We ran HSE06+D3(BJ) on orthorhombic CrRhTe in #63 (at 4 GPa) and found that its volume is 17.3 Å^3/atom.
When tetragonal CsRbNbCl4Br2 in #119 (+3% uniaxial strain along [001]) is calculated with SevenNet-l3i5 (machine-learned potential), the volume is 34.4 Å^3/atom.
When K2NiF4-type Ca2GeO4 in #139 is calculated with DFT (LDA), the volume is 11.4 Å^3/atom. As measured, Ca2GeO4 (Pnma) has a volume of 14.46 Å³/atom (295 K, diffraction).
We ran PET-OMat-S (machine-learned potential) on Zr2CoGe in P21/m and found that its volume is 17.9 Å^3/atom.
When hR24-WB3 in #166 is calculated with DFT-PBEsol, the volume is 9.1 Å^3/atom.
We ran DFT-r2SCAN on tetragonal Os8Al in #139 and found that its volume is 14.3 Å^3/atom.
When Mn2S3 in R-3c is calculated with DFT-PBEsol, the volume is 14.4 Å^3/atom.
We ran PET-OMat-S (machine-learned potential) on In4AlAsSb4 in R3m (-1.5% biaxial strain in the (0001) plane) and found that its volume is 33.0 Å^3/atom.
We ran PET-MAD-S 1.6 (machine-learned potential) on Ag2ZnSiO4 in Pc (-1.6% biaxial strain in the (001) plane) and found that its volume is 12.8 Å^3/atom. As measured, unstrained Ag2ZnSiO4 (Pc) has a volume of 12.98 Å³/atom (diffraction).
When rhombohedral Ba6Re2N6O in #148 (+0.8% biaxial strain in the (0001) plane) is calculated with DFT-PBEsol, the volume is 21.5 Å^3/atom.
We ran N12 on tetragonal SrCa4Ag5 in #123 and found that its volume is 25.8 Å^3/atom.
When monoclinic InAlS2 in #12 is calculated with r²SCAN+rVV10, the volume is 24.8 Å^3/atom.
We ran r²SCAN+D3(BJ) on triclinic InSeCl7 in #1 (at 2 GPa) and found that its volume is 25.1 Å^3/atom.
When tetragonal BaZnBiSb in #139 is calculated with PET-OMat-S (machine-learned potential), the volume is 32.1 Å^3/atom.
When tetragonal Ta5Cr3 in #123 is calculated with DFT-PBEsol, the volume is 15.2 Å^3/atom.
We ran DFT-PBEsol on rhombohedral MgLa4Ag2Zn in #166 (+1% uniaxial strain along [0001]) and found that its volume is 27.0 Å^3/atom.
When Ag2VCl5Br in I4mm is calculated with DFT-r2SCAN, the volume is 29.3 Å^3/atom.
We ran DFT-PBEsol on tetragonal Tl2NaSbO4 in #82 and found that its volume is 19.6 Å^3/atom.
We ran MACE-MPA-0 (machine-learned potential) on La3TiAl2O9 in P-3m1 (+1.5% biaxial strain in the (11-20) plane) and found that its volume is 11.7 Å^3/atom.
When hexagonal La2AuCdSi2 in #187 is calculated with DFT-r2SCAN, the volume is 24.3 Å^3/atom.
We ran DFT-r2SCAN on monoclinic MgCd2Te3 in #9 (-0.5% uniaxial strain along [010]) and found that its volume is 34.7 Å^3/atom.
We ran DFT-r2SCAN on trigonal Ag7Ga2 in #164 (+1% uniaxial strain along [0001]) and found that its volume is 17.1 Å^3/atom.
When Hg4S3Te in Pm is calculated with DFT-r2SCAN, the volume is 28.3 Å^3/atom.
We ran DFT-r2SCAN on orthorhombic Na2Zn3Cd5P2As4 in #42 and found that its volume is 23.2 Å^3/atom.